Calculated properties

Task: estimate the r2SCAN result for the (010) surface of La3Al3Si [Imm2] (11.0 Å film).
Answer: calculated Eg 0.00 eV

Task: estimate the HSE06 result for a (001) slab of Cu2Al [I41/amd, tetragonal] (d_slab = 16.7 Å).
Answer: calculated Eg 0.00 eV

Task: estimate the r2SCAN result for a (11-20) slab of MgHg2ZnS4 [R3m, rhombohedral] (d_slab = 10.1 Å).
Answer: calculated Eg 1.73 eV

Q: What does HSE06 give for FeRh2Ge [I4/mmm]?
A: The calculated Eg is 0.00 eV.

Q: What does r2SCAN give for Sc4Te4Se [P-1, triclinic]?
A: The calculated Eg is 0.00 eV.

Task: estimate the LDA result for a film with its surfaces parallel to the (100) planes of MgLa2Ga2 (~8 Å thick, indexed on the ordered crystal's axes, outermost Ga replaced by Si).
Answer: calculated Eg 0.00 eV

Q: What does r2SCAN give for the (11-20) surface of CdSnO3 [R3c] (5.5 Å film)?
A: The calculated Eg is 1.45 eV.
As measured, bulk CdSnO3 (Pnma) has an optical gap of 3.0 eV (at an unstated temperature).

Task: estimate the r2SCAN+SOC result for a (10-10) slab of ScHf2N3 [P-3m1, trigonal] (d_slab = 13.7 Å).
Answer: calculated Eg 0.00 eV